Computed values

Task: estimate the DSH result for tetragonal magnesium cadmium zinc telluride Mg2CdZnTe4 (P-42m).
Answer: calculated electronic band gap 2.87 eV

Q: What does evGW0@r²SCAN give for monoclinic Zn2Si2PAs3 (C2) (ε_biax = +2% in the (001) plane)?
A: The calculated electronic band gap is 1.67 eV.

Task: estimate the BEEF-vdW result for tetragonal yttrium lutetium cobalt carbide Y3LuCo4C4 (I-42m).
Answer: DOS within ~0.4 eV of EF 0.655 states/eV per atom, spin polarization around the Fermi energy -29.93 %, largest single-site spin moment (m_max) 0.522 μB and mixing enthalpy with respect to P42/mmc YCoC and P42/mmc LuCoC 0.951 meV atom⁻¹

Task: estimate the DFT (PBEsol) result for triclinic In6N2P2SbAs (P1).
Answer: average volume per atom 23.2 Å³/atom

Task: estimate the MACE-MPA-0+D3(BJ) (machine-learned potential) result for Cd5HgSe4Te2 (P3m1) (+3% uniaxial strain along [11-20]).
Answer: strain energy 2.716 meV atom⁻¹ and σ (uniaxial, tension positive) 0.923 GPa

Q: What does DFT-LDA give for half-Heusler TiIrSb (F-43m) (remark: doubtful: it includes the strain energy of another functional's geometry)?
A: The formation energy from the elements is -0.71 eV/atom.

Q: What does MACE-MPA-0+D3(BJ) (machine-learned potential) give for MgGeO3 ilmenite (ε_biax = +1.5% in the (10-10) plane)?
A: The average volume per atom is 10.1 Å³/atom.
Experimentally, unstrained MgGeO3 (R-3) has a volume of 9.67 Å³/atom (diffraction).

Task: estimate the MS2 result for monoclinic lanthanum oxide LaO2 (C2/m) (remark: doubtful: it includes the strain energy of another functional's geometry).
Answer: formation energy from the elements -3.12 eV/atom

Task: estimate the DFT (r2SCAN) result for tetragonal indium gallium aluminum antimonide In2GaAlSb4 (I-4) (remark: doubtful).
Answer: static dielectric constant κ 15.6

Task: estimate the DFT (r2SCAN) result for Ga4Al2P3As3 (P-4m2) (+3% uniaxial strain along [100]).
Answer: average volume per atom 21.9 Å³/atom

Task: estimate the N12 result for AuPd2Sn (P4/mmm) (remark: doubtful: it relaxed to a cell whose proportions differ from the given one's by over 8%).
Answer: formation energy from the elements -0.45 eV/atom

Task: estimate the DFT (r2SCAN) result for tetragonal tungsten sulfide WS (I4_1md).
Answer: calculated density 12.42 g/cm3, average nearest-neighbour interatomic distance 2.449 Å, cell length a 3.215 Å, cell length c 11.17 Å and mean bond length between the W site and its 6 nearest neighbours 2.457 Å